According to EAM (force field), TiAl3 in Pmm2 has a V/N of 16.8 A^3/atom.
At the PBEsol level, Al2TeS in Fmmm shows a V/N of 23.6 A^3/atom.
According to PBEsol, rutile titania in P4₂/mnm, no. 136 (biaxially strained by -0.5% in the (001) plane) has a strain energy of 0.723 meV per atom and an average in-plane stress (tensile positive) of -1.868 GPa.
At the SevenNet-l3i5 (machine-learned potential) level, TiTaNbSi3 in I4mm shows a single-crystal elastic constant C11 of 214.8 GPa, a single-crystal elastic constant C12 of 212.1 GPa, a single-crystal elastic constant C13 of 22.66 GPa, a single-crystal elastic constant C33 of 404.3 GPa and a single-crystal elastic constant C44 of -0.45 GPa.
According to PBEsol, rhombohedral Ga1 In1 N1 Sb1 in R3m, no. 160 (uniaxial [0001] strain of -2.4%) has a lattice parameter a of 3.904 Å, a unit-cell edge length c of 19.30 Å, a density of 6.266 g cm⁻³, an average nearest-neighbor distance ⟨dNN⟩ of 2.175 Å, a shortest Sb–neighbor distance in the first coordination shell of 2.552 Å and a longest center-to-vertex distance in the Sb coordination polyhedron of 2.810 Å.
At the PBEsol level, trigonal Al2 C4 Nb3 Ti3 in P3m1, no. 156 shows an enthalpy of formation of -0.76 eV atom⁻¹.
At the LDA level, oxyvanite (trivanadium pentoxide) (biaxially strained by -2% in the (001) plane) shows a magnetic moment per atom of 0.53 μB/atom.
At the PBEsol level, NaAgO in F-43m (-2% biaxial strain in the (001) plane) (remark: without LO-TO splitting) shows a highest optical phonon frequency at Γ of 265 1/cm.
According to MACE-MPA-0 (machine-learned potential), A-lanthanum(III) oxide (uniaxial [112̄0] strain of +3%) (remark: without LO-TO splitting) has a highest optical phonon frequency at Γ of 414 1/cm. Measurements on unstrained La2O3 (P-3m1) find a highest zone-centre phonon of 408 cm⁻¹ (single crystal, Raman spectroscopy).
According to LDA, monoclinic ordered HgS₀.₅Se₀.₅ in Cm, no. 8 (biaxially strained by +2.4% in the (001) plane) has a V/N of 26.8 A^3/atom.
According to PBEsol, monoclinic Mo5 W2 in C2/m, no. 12 (5 GPa) has an average DOS within approximately ±0.2 eV of the Fermi level of 0.560 states/eV per atom.
At the r²SCAN+rVV10 level, monoclinic Al1 Ga4 In3 P8 in Pm, no. 6 shows an average electron effective mass of 0.17 m0.